Calculated properties

compound, space group, theory, remark, result, lab value
OsO4, C2/c, PBE, -, a-axis length 10.138 Å; length of lattice vector b 5.089 Å; c 9.435 Å; crystallographic angle β 116.15 deg, -
1T-HfTe₂, -, PBE+D3, -, a-axis length 3.891 Å; c 6.576 Å, "a = 3.951, c = 6.659 Å (CdI2 type)"
rhombohedral Bi₂Se₃, -, BEEF-vdW, -, a-axis length 4.226 Å; c 31.327 Å, "a = 4.14, c = 28.6 Å (Sb2Te3 type)"
Ba2ZnSi2O7, C2/c, RPBE, -, a-axis length 8.623 Å; length of lattice vector b 10.974 Å; c 8.642 Å; crystallographic angle β 110.73 deg, -
ZnBaOS, Cmcm, r2SCAN+D3, -, a-axis length 3.936 Å; length of lattice vector b 12.815 Å; c 6.091 Å, "a = 3.962, b = 12.854, c = 6.117 Å (240 K, diffraction, on the paper's own axes)"
bixbyite La₂O₃, -, optB86b-vdW, -, a-axis length 11.340 Å, a = 11.42 Å
Ni₃B, Pnma, r2SCAN+rVV10, -, a-axis length 5.128 Å; length of lattice vector b 6.542 Å; c 4.326 Å, "a = 5.222, b = 6.617, c = 4.392 Å (293 K, diffraction, on the paper's own axes)"
hcp Cd, P63/mmc, r²SCAN, -, a-axis length 2.956 Å; c 5.846 Å, "a = 2.97, c = 5.61 Å (hexagonal)"
ZnYCsSe₃, Cmcm, HSEsol, -, a-axis length 4.112 Å; length of lattice vector b 15.831 Å; c 10.854 Å, "a = 4.141, b = 15.815, c = 10.928 Å (153 K, diffraction, on the paper's own axes)"
Cr2SiO4, Fddd, LDA, it relaxed far from the starting structure, a-axis length 5.751 Å; length of lattice vector b 9.453 Å; c 10.485 Å, "a = 5.701, b = 9.585, c = 11.165 Å (diffraction, on the paper's own axes)"
GdC2, I4/mmm, PBEsol, -, a-axis length 3.670 Å; c 6.214 Å, "a = 3.71, c = 6.275 Å (CaC2 type, tetragonal)"
beta-Ga₂O₃, -, PBEsol, -, a-axis length 12.294 Å; length of lattice vector b 3.052 Å; c 5.819 Å; crystallographic angle β 103.76 deg, "a = 4.982, c = 13.433 Å (298 K, on the paper's own axes)"
NaCl-type SrS, -, HSEsol, -, a-axis length 5.977 Å, a = 6.019 Å
NaCl-type NdN, -, HSEsol, -, a-axis length 5.110 Å, a = 5.161 Å (diffraction)
Ti₃Nd₂BaO₁₀, P2₁/m, PBEsol, it relaxed far from the starting structure, a-axis length 7.663 Å; length of lattice vector b 7.583 Å; c 14.347 Å; crystallographic angle β 97.62 deg, -
Cu2Sb-type Mn₂Sb, -, SCAN, -, a-axis length 4.108 Å; c 6.441 Å, "a = 4.078, c = 6.557 Å (Cu2Sb type)"
colquiriite-type AlSrLiF₆, -, MS2, -, a-axis length 5.068 Å; c 10.286 Å, "a = 5.084, c = 10.21 Å (LiCaAlF6 type)"
diamond cubic Si, Fd-3m, optB88-vdW, -, a-axis length 5.470 Å, a = 5.43 Å (298 K)
huntite-type GdFe₃B₄O₁₂, -, LAK, -, a-axis length 9.610 Å; c 7.674 Å, "a = 9.52, c = 7.544 Å (297 K, diffraction)"
orthorhombic Ni₃La₄O₁₀, Cmce, HSE06, -, a-axis length 5.403 Å; length of lattice vector b 27.854 Å; c 5.508 Å, "a = 5.413, b = 27.96, c = 5.462 Å (diffraction, on the paper's own axes)"
AuTeI, P2₁/c, r2SCANh, -, a-axis length 7.716 Å; length of lattice vector b 7.832 Å; c 7.266 Å; crystallographic angle β 106.59 deg, "a = 7.313, b = 7.624, c = 7.255 Å (crystal structure determination, on the paper's own axes)"
OsSb2, Pnnm, r²SCAN, -, a-axis length 5.969 Å; length of lattice vector b 6.727 Å; c 3.244 Å, "a = 5.938, b = 6.696, c = 3.204 Å (298 K, diffraction, on the paper's own axes)"
antifluorite Rb₂S, -, revTPSS, -, a-axis length 7.811 Å, a = 7.665 Å (fluorite or antifluorite type)
NaB₁₅, Imma, vdW-DF-cx, -, a-axis length 5.844 Å; length of lattice vector b 10.302 Å; c 8.434 Å, "a = 5.847, b = 10.298, c = 8.415 Å (diffraction, on the paper's own axes)"